First-principles data

Experimentally, bulk In2S3 (β, I41/amd) has a smallest direct gap of 2.03 eV (300 K, optical). We ran HSE06 on a (112̄0) slab of indium sulphide in No. 167 (d_slab = 9.9 Å) and found that its theoretical smallest direct gap is 1.507 eV.
As measured, Pb4GeSe5 (alloy, Fm-3m) has a band gap of 0.35 eV (300 K). When Pb₄GeSe₅ in No. 79 is calculated with HSEsol, the theoretical smallest direct gap is 0.921 eV.
When a (010) slab of Al₃P₂Sb in No. 44 (d_slab = 12.1 Å) is calculated with HSE06, the theoretical smallest direct gap is 1.471 eV.
When a (010) slab of LuYO₄ in No. 8 (d_slab = 7.3 Å) is calculated with HSE06, the theoretical smallest direct gap is 3.906 eV.
We ran HSEsol on a (100) slab of Ca₂CdAsSb in No. 36 (d_slab = 6.6 Å) and found that its theoretical smallest direct gap is 0.731 eV.
We ran HISS on a (101) slab of Tl₂SeI₄ in No. 139 (d_slab = 11.7 Å) and found that its theoretical smallest direct gap is 2.588 eV.
We ran PBEsol on a (100) slab of ordered InP₀.₂₅As₀.₇₅ in No. 31 (d_slab = 6.4 Å) and found that its theoretical smallest direct gap is 0.410 eV.
When the (11-20) surface of BaCaAs2 in P-6m2 (9.5 Å film) is calculated with TASK, the theoretical smallest direct gap is 0.634 eV.
When YSc₂N₃ in No. 11 is calculated with mTASK, the theoretical smallest direct gap is 0.985 eV.
When Hf3S4Se2 in P31m is calculated with rVV10, the theoretical smallest direct gap is 1.512 eV.
When the (11-20) surface of MgCd3SeTe3 in P3m1 (9.0 Å film) is calculated with r2SCAN, the theoretical smallest direct gap is 2.156 eV.
When a (010) slab of NbVO₅ in No. 11 (d_slab = 5.5 Å) is calculated with HISS, the theoretical smallest direct gap is 4.677 eV.
We ran HSE06 on a (110) slab of HfWO₄ in No. 109 (d_slab = 9.6 Å) and found that its theoretical smallest direct gap is 0.328 eV.
Experimentally, BiNbO4 (P-1) has an optical gap of 3.36 eV (at an unstated temperature, by diffuse reflectance, on a polycrystal). When a (010) slab of bismuth orthoniobate in No. 15 (d_slab = 16.8 Å) is calculated with HSE06, the theoretical smallest direct gap is 3.892 eV.
When a sheet of Sn2SSe3 in Cm (2 layers) is calculated with HLE16, the theoretical smallest direct gap is 1.388 eV.
We ran HISS+SOC on a sheet of AsNbO₄ in No. 2 (2 layers thick) and found that its theoretical smallest direct gap is 4.923 eV and its hole conductivity effective mass (directional harmonic mean) is 2.189 m_0.